DFT results

SbAsTe₃ (R3m) / hybrid DFT (HSE06) / calculated Eg^dir 0.48 eV
Cu₆Al₂Si (Immm) / DFT (r2SCAN) / min. plasma freq. over all directions 4.75 eV / largest principal value of the plasma frequency tensor 6.80 eV / Drude plasma frequency for E ∥ a 6.34 eV / plasma frequency ωp along b 4.75 eV / ħω_p,c 6.80 eV / Fermi velocity (RMS average) 8.21 10⁵ m/s
HgSn₂Se₃ (C2/m) / r²SCAN+rVV10 / net magnetic moment μ 0.00 μB per atom
Sc2Ru3Si (P63/mmc) / DFT (r2SCAN) / density 7.36 g/cm³ / decomposition energy (negative if stable) 69 meV atom⁻¹ / E_coh 5.89 eV/atom / electronic DOS g(EF) 0.65 per eV per atom
AgInSe₂ (R3m), element: Ag / r²SCAN+rVV10, harmonic / lowest optical phonon frequency ω_opt(Γ) in r2SCAN (< 0 if imaginary) 30 cm⁻¹ / largest vibrational wavenumber at the Brillouin-zone centre (r2SCAN, LO shift omitted) 218 cm⁻¹ / minimum r2SCAN phonon frequency at cell-doubling zone-boundary points (negative if imaginary) 11 cm⁻¹ / largest imaginary phonon frequency (r2SCAN, given as negative, 0 if none) 0 cm⁻¹ / maximum phonon frequency (r2SCAN) 231 cm⁻¹ / average phonon frequency (r2SCAN) 111 cm⁻¹ [experiment: AgInSe2 (I-42d): highest zone-centre phonon = 219 cm⁻¹ (single crystal, polarised far-infrared reflectivity at room temperature)]
Nb₁₉Ge₅ (11-20) surface (P-3) / DFT (r2SCAN) / E_surf 2.25 J/m^2
Hf₃Ti₂SiO₁₂ (I4₁/a) / DFT (r2SCAN) / bulk modulus B0 229 GPa
CsAsOF2 (P212121), (102) surface / DFT (r2SCAN) (remark: perhaps lowered by a distortion) / E_surf 0.19 J/m^2
BaGeSe₂ (P1) / r²SCAN+rVV10 / mean atomic volume 29.2 Å^3/atom
LaGaGeO₅ (Pbam) / DFT (r2SCAN) / mean atomic volume 12.0 Å^3/atom
CuAl₃As₂Te₂ (P-4m2), temperature: 300 / DFT (r2SCAN) / lattice thermal conductivity along the most conductive direction at 300 K (BTE, r2SCAN) 17.26 W/(m·K) / direction-averaged phonon thermal conductivity of the isotopically pure crystal at 300 K from the Boltzmann transport equation with r2SCAN 14.66 W/(m·K) / τ_4ph⁻¹/τ_tot⁻¹ for heat-carrying modes (r2SCAN-BTE, T = 300 K) 15.7 % / phonon mean free path at 50% cumulative lattice thermal conductivity at 300 K (BTE, r2SCAN) 90.1 nm / κ_lat along the a axis at 300 K from the phonon Boltzmann equation in r2SCAN 17.26 W/(m·K) / phonon thermal conductivity along b at 300 K from r²SCAN Boltzmann transport calculations 17.26 W/(m·K)
Sc₂WO₆ (P2/c) / r²SCANh / calculated band gap Eg 4.47 eV
In₃GaP₄ (Pmn2₁), bands: hse06, direction: fastest, kelvin: 300, field: 100, length: 50 / ensemble Monte Carlo (on r²SCAN's valleys corrected by HSE06) / peak electron drift velocity 1.97 10⁷ cm/s / electric field to reach 90% of the maximum electron drift velocity 9.1 kV/cm / (v_peak − vd(2E_peak))/v_peak for electrons 16 % / electron drift velocity under an applied field of 100 kV/cm 0.97 10⁷ cm/s / average energy per electron in an electric field of 100 kV/cm 0.645 eV / mean electron velocity over the first 50 nm of travel (E = 100 kV/cm) 4.40 10⁷ cm/s
Ga₃GeO₆ (Ia-3) / DFT (r2SCAN) / density 6.04 g/cm³ / decomposition energy (negative if stable) 229 meV atom⁻¹ / E_coh 4.69 eV/atom / electronic DOS g(EF) 0.17 per eV per atom
Rh₄Pd₆CdSi₅ (Pm) / DFT (r2SCAN) / density 9.43 g/cm³ / E_coh 5.07 eV/atom / electronic DOS g(EF) 0.268 per eV per atom
ZnNi₄O₅ (R-3m) / r²SCAN+U / calculated band gap Eg 1.67 eV
NbO₂Br (Pnma) / r²SCAN+rVV10 / enthalpy of formation -2.37 eV/atom
Mg₃VO₄ (Pm-3m), temperature: 300, grain: 20 / Boltzmann equation in r²SCAN+U (remark: without scattering by spins) / r2SCAN+U BTE lattice thermal conductivity κ_lat at 300 K, averaged over x, y and z 44.81 W/(m·K) / κ_lat along the lowest-conductivity axis (T = 300 K, BTE, r²SCAN+U) 44.81 W/(m·K) / ratio of maximum to minimum directional lattice thermal conductivity at 300 K from the Boltzmann transport equation with r2SCAN+U 1.00 / orientationally averaged lattice contribution to the thermal conductivity for a crystallite size of 20 nm at 300 K (DFT+U, r2SCAN functional) 12.8 W/(m·K)
BiRhSe (Pbca), temperature: 600, bands: hse06, carriers: electrons, doping: 19 / strained cells' stresses (r²SCAN+rVV10) / longitudinal modulus used as AMSET input 195 GPa
Sc₆Si₁₀O₂₉ (P-1) / DFT (r2SCAN) / mean atomic volume 11.5 Å^3/atom
GeAsSe (P-3m1) / HSE06 with spin-orbit coupling / calculated band gap Eg 0.05 eV
In₃O₃N (R-3m) / hybrid DFT (HSE06) / calculated band gap Eg 1.34 eV
FeCoPt (I4mm) / DFT (r2SCAN) / mean atomic volume 12.9 Å^3/atom
PbNd₃Sn₃TaO₁₄ (C2/c) / Boltzmann equation in r²SCAN / coherence fraction κC/(κP + κC) at 300 K from r2SCAN BTE calculations 41.00 % / r2SCAN Boltzmann-transport lattice thermal conductivity anisotropy (highest/lowest direction) at 300 K 1.23 / smallest eigenvalue of the κL tensor at 300 K (r2SCAN-BTE) 1.45 W/(m·K) / average frequency-normalised phonon broadening at 300 K at the r2SCAN level 4.1 % / average κL (r2SCAN, 300 K) 1.61 W/(m·K)